{"compound": "InAlO3", "space_group": "R3c", "system": "(11-20) surface, 10.3 Å film", "method": "DFT (r2SCAN)", "electron affinity [eV]": 4.38}
{"compound": "Sr3SiO", "space_group": "Pnma", "system": "(001) surface, 10.6 Å film", "method": "hybrid DFT (HSE06)", "calculated Eg (direct) [eV]": 0.457, "expt.": "Sr3SiO (Pnma): optical gap 0.84 eV (from a Tauc plot for a direct gap, at room temperature, by diffuse reflectance, on a pressed powder)"}